Computed values

In experiments on Au (fcc, Fm-3m), the mean surface energy is 1.4 J/m². DFT (PBE) gives gold(111) surface (9.4 Å thick) (remark: doubtful: it includes the strain energy of another functional's geometry) a surface energy of 0.66 J/m2. r2SCAN+rVV10 gives MgCd2Zn3S3Se3 [#157] an electron effective mass of 0.17 m_e. PBE0@PBE gives sodium bismuth tetrafluoride(11-20) surface [#166] (6.2 Å thick) an ionization potential of 8.01 eV. When InAs (F-43m) is measured, the electron affinity is 4.9 eV. DFT (PBE) gives WZ indium(III) arsenide(10-10) surface (18.7 Å thick) an electron affinity of 4.47 eV. DFT (PBE) predicts that IrPd2NiGe2(001) surface [#115] (12.9 Å thick) has a work function of 4.62 eV. DFT (PBE) gives In2GaTe3 [#164] a lattice constant a of 4.382 Å and a lattice constant c of 10.66 Å. LAK gives an O-for-N substitution (next to 1 Ge and 2 Si) in GeSi5N8 [#82] (1 in every 16 substituted) (remark: doubtful: it includes the strain energy of another functional's geometry) a substitution energy of 0.09 eV. PET-OMat-S (machine-learned potential) predicts that a neutral In interstitial in Y2Sc3InN6 [Cm] (24-atom cell, from the pure elements) has a formation energy of 9.81 eV. optB88-vdW predicts that HfSnO4 [Cmmm] has a computed smallest direct gap of 2.108 eV. DFT (PBE) predicts that GaAlN2(010) surface [#26] (11.0 Å thick) has an electron affinity of 3.61 eV. HSE06 hybrid DFT predicts that monoclinic hafnium dioxide(010) surface [#14] (10.3 Å thick) (remark: doubtful: the cell's symmetry or starting geometry may have kept it from a lower structure) has an ionization potential of 4.58 eV. HSE06@PBE predicts that ZrGeTe4 [#36] has a computed smallest direct gap of 0.690 eV. DFT (PBEsol) predicts that a (001) film of WMo (about 13 Å thick ({110} on the underlying cubic axes)) (remark: doubtful: the average over energy may be far from the value at the Fermi level itself, and can even change the other way) has a density of states within about 0.2 eV of the Fermi level of 0.670 states/eV per atom. r2SCAN meta-GGA predicts that an Al-for-Ga substitution in LaPt3Ga2 [#191] (16.7% Al-doped) (remark: doubtful) has a density of states within about 0.4 eV of the Fermi level of 0.365 states/eV per atom. SevenNet-l3i5 (machine-learned potential) gives a Cd-for-Ga substitution in thallium gallium ditelluride [#140] (1 in every 8 substituted) a substitution energy of 0.13 eV. r2SCAN+rVV10 predicts that a neutral Mo-on-Al antisite (next to 10 Al and 2 Mo) in MoAl5 [#167] (Mo-rich environment, 48 atoms per supercell) has a formation energy of 0.53 eV.